compound  symmetry  functional  mean atomic volume [Å³/atom]  experiment
ZnWO4  P21/c  PET-OMat-S (machine-learned potential)  11.7  ZnWO4 (P2/c): volume 11.03 Å³/atom (diffraction)
DyNi2Ge2  I4/mmm, tetragonal  PET-OMat-S (machine-learned potential)  16.1  -
Lu6AsS4  Cmcm, orthorhombic  HISS  20.7  -
TiTa6W  Pm-3, cubic  PET-MAD-S 1.6 (machine-learned potential)  17.8  -
ZrPo  P63/mmc, hexagonal  r2SCAN  26.1  volume 24.30 Å³/atom (diffraction)
Al2SeSCl2  Pm  rev-vdW-DF2  24.6  -
Pd2CoNiSn8  I4/mmm, tetragonal  PET-OMat-S (machine-learned potential)  22.0  -
YRh2PdGa4  R-3m, rhombohedral  r2SCAN  16.5  -